formula  symmetry  case  functional  remark  result  experiment
Rb2SnBr2I2  I4/mmm, #139  same cell size and shape as Rb2GeBr2I2  AM05  -  hole mass (harmonic mean over directions) 0.067 m_e  -
orthorhombic AgCNS  Pnnm  +2% biaxial strain in the (001) plane  HSE06+BSE  -  refractive index at 589 nm with excitons 2.142  -
Sc2NbSb  Ama2, #40  -  PET-OMAD-S (machine-learned potential)  -  volume 20.1 Å³/atom  -
Cu3NbSeTe3  R3m, #160  -  r2SCAN meta-GGA  -  electron effective mass 0.98 m_e  -
Nb2PtAl3  P63/mmc  -  rev-vdW-DF2  -  density of states within about 0.4 eV of the Fermi level 0.429 states/eV per atom  -
ordered Mg0.5Hg0.5S  Cm, #8  +1% isotropic strain within the (001) plane  r2SCAN meta-GGA  -  energy relative to the unstrained cell 0.943 meV/atom; mean in-plane stress, positive in tension 0.640 GPa  -
Cr3C2  Cmcm, #63  -  DFT-LDA  -  density of states within about 0.2 eV of the Fermi level 0.696 states/eV per atom  -
C6H6N2O2Te  P-1  +1% biaxial strain in the (001) plane  HSE06+D3(BJ)  -  calculated band gap 2.99 eV  -
BaCaMnO4  Fmm2, #42  -  r2SCAN meta-GGA  -  volume 13.2 Å³/atom  -
NbCr2Se5S  Cm, #8  uniaxially strained by +1% along [010], zero transverse strain  HSE06 hybrid DFT  -  calculated band gap 0.00 eV  -
LaP2  Fm-3m, #225  -  DFT (PBEsol)  -  density of states within about 0.2 eV of the Fermi level 0.990 states/eV per atom; mean Fermi velocity 5.525 10⁵ m/s  -
MnPd5  Cmmm, #65  -  DFT-LDA  -  density of states within about 0.2 eV of the Fermi level 1.252 states/eV per atom; spin polarisation near the Fermi level 20.82 %; largest spin moment on one atom 3.608 μB  -
Sc2IrAgAl4  Amm2, #38  -1.5% (010) biaxial strain, out-of-plane dimension fixed  MACE-MPA-0 (machine-learned potential)  -  energy relative to the unstrained cell 6.035 meV/atom; mean in-plane stress, positive in tension -3.789 GPa  -
ZnTe  Pnma  at 0.5 GPa  PBE0  -  calculated band gap 2.72 eV  ZnTe (phase not stated) at ambient pressure: band gap 2.26 eV (300 K, direct; zincblende and wurtzite not distinguished)
YIn5AlN7  R3m, #160  -  OFR2  -  calculated band gap 0.73 eV  -
MnFe2Pt2Co5  P4mm, #99  -  PET-OMat-S (machine-learned potential)  -  formation energy -0.04 eV/atom  -
GaB3NPAs2  Cm, #8  -  DFT (PBEsol)  doubtful  hole mass (harmonic mean over directions) 0.279 m_e  -
SrZrBiSbO8  Cm, #8  -  DFT (PBEsol)  -  formation energy -2.02 eV/atom  -
cubic BaSnO3  -  -  MS2  -  volume 14.1 Å³/atom  volume 13.87 Å³/atom (diffraction)
ordered Cs2.5K0.5Sb  P-6m2, #187  same cell size and shape as Cs5KBi2  HSE06 hybrid DFT  -  calculated smallest direct gap 0.750 eV  -
Ge3Sn2S2Te3  R3m, #160  -  PET-OMat-S (machine-learned potential)  -  lowest optical phonon at the zone centre (negative if imaginary) 28.92 cm⁻¹  -
FeCo3Zn4  P4/mmm, #123  -  SevenNet-l3i5 (machine-learned potential)  -  lowest optical phonon at the zone centre (negative if imaginary) 65.47 cm⁻¹  -
C3H7PO2  P-1, #2  -  rVV10  -  formation energy -0.40 eV/atom  -
C4H7N3Te2  P21/c, #14  -  r2SCAN+rVV10  doubtful: the cells may differ in a second way, such as a distortion that only some of them made, so their differences needn't come from the stated change  calculated smallest direct gap 0.737 eV  -
VRuCoSi3  Pmm2  -  HSE03  -  calculated band gap 0.00 eV  -
V4FeSe4  I4/m  -  DFT (PBEsol)  -  volume 15.7 Å³/atom  -
HfTi2VO8  C222, #21  -  r2SCAN meta-GGA  -  magnetic moment 0.08 μB/atom  -
SrZrP2O8  P-3m1, #164  -  DFT (PBEsol)  -  hole mass (harmonic mean over directions) 2.198 m_e  -
GeSb2Te4  -  sheet, +1% uniaxial strain along the shortest lattice vector  DFT (PBEsol)  doubtful  ionization potential 5.06 eV  -
Ca2Ir3As4  P4mm, #99  uniaxially strained by +1.5% along [001], zero transverse strain  DFT (PBEsol)  -  energy relative to the unstrained cell 1.684 meV/atom; uniaxial stress, positive in tension 1.993 GPa  -
Cr2ZrTi2CN4  Imm2  -  PET-OMat-S (machine-learned potential)  -  volume 10.0 Å³/atom  -
HgMg2S3  P3m1  -  PET-OMat-S (machine-learned potential)  -  elastic constant C44 16.13 GPa; Poisson's ratio (Hill average) 0.347; longitudinal speed of sound in a polycrystal 4.421 km/s; transverse speed of sound in a polycrystal 2.142 km/s; elastic Debye temperature 247.2 K  -